Crystal & Symmetry & Functional & Volume [Å³/atom] & expt. \\
\hline
cubic LiMnCoGe & F-43m, #216 & DFT-PBE & 11.9 & - \\
rhombohedral HfCl & R-3m, #166 & DFT-PBE & 24.9 & - \\
trigonal MnFe$_{2}$CoRh$_{2}$ & P-3m1, #164 & DFT-r2SCAN & 13.1 & - \\
LiMnAlO4 & Imma & r2SCAN+U & 9.3 & - \\
Zr3N3SF & R-3m & r2SCAN+rVV10 & 13.9 & - \\
hexagonal Mn$_{4}$Bi$_{3}$Sb & P-6m2, #187 & DFT-r2SCAN & 23.7 & - \\
tetragonal NaAuCl$_{2}$ & I4/mcm, #140 & DFT-r2SCAN & 24.8 & - \\
NaAcO2 & C2/c & DFT-r2SCAN & 18.2 & - \\
tetragonal Ca$_{5}$Ga$_{3}$ & I4/mcm, #140 & DFT-PBE & 29.5 & - \\
Cr4O5(OH)3 & Pm & r2SCAN+U & 8.2 & - \\
trigonal BaZn$_{2}$(PO$_{4}$)$_{2}$ & P321, #150 & DFT-r2SCAN & 15.2 & BaZn2(PO4)2 (P21/c): volume = 14.78 Å³/atom (diffraction) \\
rhombohedral RbLuMg$_{3}$Se$_{5}$ & R3m, #160 & r2SCAN+rVV10 & 27.3 & - \\
tetragonal LaAgTi$_{2}$O$_{6}$ & P4/mmm, #123 & DFT-HSE06 & 11.6 & - \\
cubic CaNiSb & P2$_{1}$3, #198 & DFT-PBE & 23.6 & - \\
trigonal K$_{2}$PtF$_{6}$ & P-3m1, #164 & DFT-r2SCAN & 14.7 & volume = 14.81 Å³/atom (diffraction) \\
orthorhombic UTa$_{5}$Si$_{3}$ & Fmmm, #69 & DFT-PBE & 17.1 & - \\
hexagonal BaF$_{2}$ & - & r2SCAN+rVV10 & 16.4 & BaF2 (Fm-3m): volume = 19.86 Å³/atom (diffraction) \\
tetragonal PaP$_{2}$ & P4/nmm, #129 & DFT-r2SCAN & 19.6 & - \\
orthorhombic Mg$_{5}$N$_{2}$S$_{2}$ & Ima2, #46 & DFT-r2SCAN & 15.5 & - \\
CeF6Hg & Pmn21 & DFT-r2SCAN & 13.1 & - \\
K2Cu2NiO4 & C2/m & DFT-r2SCAN & 15.5 & - \\
tetragonal Cs$_{2}$RuO$_{2}$Cl$_{4}$ & I4/mmm, #139 & DFT-PBE & 31.5 & - \\
orthorhombic LaNdFe$_{2}$O$_{6}$ & Pmc2$_{1}$, #26 & r2SCAN+U & 12.1 & - \\
orthorhombic Mn$_{4}$AsCl$_{5}$ & Cmmm, #65 & r2SCAN+U & 22.0 & - \\